Computed values

formula	space group	system	theory	remark	workfunction [eV]	observed
(112̄0)-oriented VCoSi surface	P6₃mc	5.8 Å slab	optB88-vdW	-	4.76	-
La2Ir2Cu	Immm	(100) surface, 8.6 Å film	BEEF-vdW	-	3.19	-
TiW2NbO8	Cmm2	(010) surface, 6.9 Å film	DFT-r2SCAN	-	5.03	-
(110)-oriented Hf₂Nb₂Zn surface	I4/mmm	4.7 Å slab	HSEsol	doubtful	4.44	-
(010)-oriented NiV₂Se₄ surface	C2/m	8.3 Å slab	DFT-PBEsol	-	4.92	-
(100)-oriented HfNb₂Si₂ surface	P4/mbm	10.2 Å slab	DFT (LDA)	-	4.37	-
(100)-oriented VMoRu surface	P4/nmm	12.1 Å slab	DFT-HSE06	-	3.71	-
(112̄0)-oriented LaPdSi surface	P6₃/mmc	8.4 Å slab	DFT-r2SCAN	-	3.75	-
(010)-oriented NaO₃ surface	Imm2	8.1 Å slab	HSE03	-	5.71	-
(100)-oriented ZrIn₂Al surface	I4/mmm	4.1 Å slab	DFT-r2SCAN	-	4.00	-
(001)-oriented cubic TaC surface	-	11.1 Å slab	DFT-PBEsol	-	3.72	work function = 4.3 eV ((001) face, experiment quoted from Aizawa)
Ba	-	thin film exposing the (0001) face, roughly 14 Å in thickness, outermost Ba sites occupied by Eu	PBEsol+SOC	-	2.60	-
Sc4InAl	P-6m2	(11-20) surface, 9.8 Å film	DFT-PBEsol	-	3.80	-
(110)-oriented Nb₂CrMn surface	Fm3̄m	4.3 Å slab	DFT (LDA)	-	4.64	-
(0001)-oriented Sc₄Pd₂Al surface	R3̄m	7.3 Å slab	DFT (LDA)	-	2.87	-
Mg2BiN	R-3m	(11-20) surface, 9.9 Å film	r2SCAN+D4	-	4.14	-
(001)-oriented Au₈AgIn₂ surface	Immm	5.9 Å slab	DFT-PBEsol	doubtful	4.82	-
(010)-oriented ZrPd₂Si₂ surface	Cmc2₁	11.2 Å slab	DFT-PBEsol	-	4.41	-
(100)-oriented GdTe₂ surface	P4/nmm	11.0 Å slab	DFT-r2SCAN	-	5.18	-
(100)-oriented BaAl₂Ge₂ surface	I4/mmm	4.3 Å slab	DFT (LDA)	-	4.12	-
(100)-oriented Y₅SiSe₅ surface	C2/m	12.1 Å slab	DFT-r2SCAN	-	3.33	-
Ta3Mo2Fe	P4/mmm	(110) surface, 8.9 Å film	DFT (LDA)	-	4.53	-
(112̄0)-oriented LuLaO₂ surface	R3̄m	10.1 Å slab	DFT-HSE06	-	2.91	-
(112̄0)-oriented IrRhZn₄Si₂ surface	P6̄m2	10.1 Å slab	DFT-r2SCAN	doubtful: the cell's symmetry or starting geometry may have kept it from a lower structure	4.82	-
(101)-oriented Zr₄AuGa surface	P4/mcc	4.2 Å slab	DFT-HSE06	-	3.67	-
PdZrWSe₆	-	Cl atom occupying a Se lattice site (site 4 of 6) in a sheet, site fraction 1/18	DFT-r2SCAN	doubtful	5.48	-
(101)-oriented V₃Rh₂ surface	I4/mmm	8.6 Å slab	DFT-HSE06	-	4.30	-
(100)-oriented Zr₂Co₂Sn surface	P4/mbm	14.2 Å slab	MGGAC	-	3.54	-
V4MnAl	P4/mmm	(110) surface, 4.2 Å film	HSEsol	-	4.64	-
HfAs	Cmcm	(001) surface, 10.9 Å film	HISS	-	2.92	-
Au8AgZn6	R-3	(0001) surface, 10.6 Å film	DFT-PBEsol	-	4.74	-
PtB	P-3m1	(11-20) surface, 9.2 Å film	DFT-HSE06	-	5.12	-